Calculated properties

In the lab, N6Sr (Fddd) shows a bulk modulus of 49.1 GPa. When N6Sr (space group P2_1/m) is calculated with PBEsol, the bulk modulus is 45 GPa.
When Ag2AlSc4Zn (space group R-3m) is calculated with PET-OMat-S (machine-learned potential), the bulk modulus is 76 GPa.
When Ru2CoNiAl4 (space group P4mm) (on the lattice of Ru2PtNiAl4) is calculated with PBEsol, the bulk modulus is 154 GPa.
We ran r2SCAN on HgMg3S4 (space group R3m) and found that its bulk modulus is 60 GPa.
We ran PET-OMat-S (machine-learned potential) on PtS4Sn (space group P-4m2) and found that its bulk modulus is 44 GPa.
When Fe2Ge2Mn2N (space group C2/m) is calculated with MACE-MPA-0 (machine-learned potential), the bulk modulus is 96 GPa.
We ran PET-MAD-S 1.6 (machine-learned potential) on Hf2Zr2CN3 (space group R-3m) and found that its bulk modulus is 204 GPa.
We ran SevenNet-0 (machine-learned potential) on Ti3Ni3GeSi2 (space group Imm2) and found that its bulk modulus is 149 GPa.